Calculations on TaSiC2 [R3m] with PBEsol yield an average volume per atom of 12.2 A^3/atom.
Calculations on Ge1 N8 Si5 [Pm] with PBEsol yield a mh* (harmonic average over directions) of 1.064 m₀.
With WC, we obtain for Al2 Mo1 [P4/mmm] a D(E) averaged from about 0.4 eV below to about 0.4 eV above EF of 0.460 states/eV per atom.
Calculations on Lu1 P2 Pt4 [P42/mnm] (using the LuNi4P2 cell parameters) with SCAN yield a D(E) averaged from about 0.4 eV below to about 0.4 eV above EF of 0.408 states/eV per atom.
Calculations on osbornite (titanium(III) nitride) (+3% [001] uniaxial strain) with PBEsol yield a density of 5.414 g/cm3, an average nearest-neighbor distance of 2.093 Å, a smallest first-neighbour distance of titanium of 2.093 Å, a maximum distance from Ti to its first-shell neighbors of 2.166 Å and a mean transverse normal strain of -0.487 %. When unstrained TiN (face-centred cubic, Fm-3m) is measured, the density is 5.43 g/cm³.
With PBEsol, we obtain for niobium gallium carbide MAX phase [P63/mmc] a D(E) averaged from about 0.2 eV below to about 0.2 eV above EF of 0.438 states/eV per atom.
Calculations on rhombohedral tetraaluminium tricarbide [R-3m] (+2% [0001] uniaxial strain) with LDA yield a theoretical energy band gap of 1.27 eV. Measurements on unstrained Al4C3 (R-3m) find a band gap of 2.3 eV (single crystal, optical absorption).
With PET-OMAD-S (machine-learned potential), we obtain for polar orthorhombic zirconium(IV) oxide (under biaxial strain of +1% in the (001) plane) an average volume per atom of 11.4 A^3/atom. Measurements on unstrained ZrO2 (Pca21) find a volume of 11.28 Å³/atom (diffraction).
Calculations on Sr2ZrSnO6 [I4/m] with PBE yield an average volume per atom of 14.0 A^3/atom.
With PBE, we obtain for tantalum digermanide (TaGe2) [P6222] (under biaxial strain of -1.5% in the (10-10) plane) a D(E) averaged from about 0.2 eV below to about 0.2 eV above EF of 0.368 states/eV per atom, a total energy per atom referenced to zero strain of 9.111 meV/atom and a mean in-plane normal stress in the tension-positive convention of -5.938 GPa.
Calculations on Mg1 O3 Zn2 [I-4m2] (under biaxial strain of -1.2% in the (001) plane) with rigid-ion Morse (force field) yield an average volume per atom of 11.7 A^3/atom.
Calculations on Al3 Mo1 Ni1 Pt1 [Amm2] with PET-OMat-S (machine-learned potential) yield a VRH shear modulus G of 73.16 GPa, a VRH-averaged elastic modulus E of 191.5 GPa, a VRH Poisson's ratio of 0.309, a longitudinal wave velocity of the polycrystalline aggregate of 5.584 km s⁻¹, a transverse wave speed cT in a polycrystalline solid of 2.935 km s⁻¹ and a Debye temperature (elastic) of 405.1 K.
Calculations on Sn1 Ti1 Zn1 [P63/mmc] with RPBE yield a net magnetic moment μ of 0.30 Bohr magnetons per atom.
With PBEsol, we obtain for carborundum (SiC) [Pmma] an average volume per atom of 10.6 A^3/atom. Experiment gives SiC (R3m) a volume of 10.33 Å³/atom (diffraction).
Calculations on Al2 As2 Ga1 P1 [Imm2] with PBE+D3(BJ) yield an average volume per atom of 21.9 A^3/atom.
With PBE0, we obtain for orthorhombic germanium(II) sulfide [Pnma] a theoretical direct gap Eg,dir of 2.577 eV. As measured, it has a smallest direct gap of 1.6 eV (single crystal, room-temperature absorption).
Calculations on Al3 As2 Ga1 P2 [R3m] with PET-OMAD-S (machine-learned potential) yield an average volume per atom of 21.6 A^3/atom.
With PBE0, we obtain for a two-dimensional crystal of Ga6 S1 Se2 Te3 (uniaxially strained by +6% along a shortest lattice vector, transverse dimensions unchanged) (remark: doubtful) an electron affinity χ of 4.29 eV.
With PBE0@PBE, we obtain for a sheet of W2S3Se (+2% biaxial strain in its plane) a theoretical direct gap Eg,dir of 2.650 eV.
Calculations on Mg1 O2 Zn1 [R3m] (under biaxial strain of -1.2% in the (0001) plane) with PBEsol+D3(BJ) yield a total energy per atom referenced to zero strain of 2.975 meV/atom and a mean in-plane normal stress in the tension-positive convention of -3.158 GPa.
With PBE, we obtain for Ca7Ni4Ge13 [P4/m] a unit-cell parameter a of 10.39 Å and a unit-cell parameter c of 4.343 Å.
Calculations on Nb1 O8 Ti2 W1 [P2/m] (under biaxial strain of +1% in the (010) plane) with PBEsol yield an average volume per atom of 11.0 A^3/atom.
With PBE0@PBE, we obtain for Ge1 Hf2 O8 Si1 [I-4] (at a pressure of 6 GPa) a theoretical energy band gap of 7.45 eV.
With PET-OMat-S (machine-learned potential), we obtain for Hf3 In1 N4 [Pm-3m] a VRH shear modulus G of 115.5 GPa, a VRH-averaged elastic modulus E of 295.0 GPa, an elastic stiffness constant C11 of 434.4 GPa, an elastic stiffness constant C12 of 114.3 GPa, an elastic stiffness constant C44 of 92.56 GPa and a VRH Poisson's ratio of 0.278.